First-principles data

When the point defect P$_\text{N}$ (next to 6 Nb) in TaNb$_{2}$N$_{3}$ (space group P-6m2, hexagonal) (1 in 12) is calculated with GGA-PBEsol, the N(E) within ~0.4 eV of E$_{F}$ is 0.126 states/eV per atom.
When the neutral point defect Vac$_\text{S}$ in Hf$_{2}$SSe$_{2}$Te (space group P3m1, trigonal) (24-atom cell, from the pure elements) is calculated with revPBE+SOC (remark: doubtful: it includes the strain energy of another functional's geometry), the formation enthalpy is 3.80 eV.
We ran GGA-PBE on a freestanding sheet of gallium monosulfide (remark: doubtful) and found that its electron affinity (EA) is 3.93 eV.
We ran GGA-PBEsol on the point defect In$_\text{Cd}$ in cadmium(II) telluride (1 in 16) (remark: doubtful) and found that its M$_{tot}$ per cell is 0.499 μB and its maximum local spin moment is 0.103 μB.
We ran GGA-PBEsol on a freestanding sheet of molybdenum(IV) telluride and found that its E$_{vac}$ − E$_{VBM}$ is 4.96 eV.
Experimentally, ZrS2 (P-3m1) has an ionisation energy of 6.9 eV (single crystal, (001) face, photoemission threshold). When a freestanding sheet of zirconium disulphide (space group P-3m1, trigonal) (2 layers) is calculated with PBE+D3(BJ), the E$_{vac}$ − E$_{VBM}$ is 6.37 eV.
Measurements on Fe (bcc, Im-3m) find a mean surface energy of 2.1 J/m². We ran GGA-PBEsol on bcc elemental iron(110) surface (7.9 Å film) and found that its γ$_{surf}$ is 2.91 J m-2.
When NiCu$_{2}$ (space group Immm, orthorhombic) is calculated with WC (remark: doubtful), the N(E) within ~0.2 eV of E$_{F}$ is 0.570 states/eV per atom.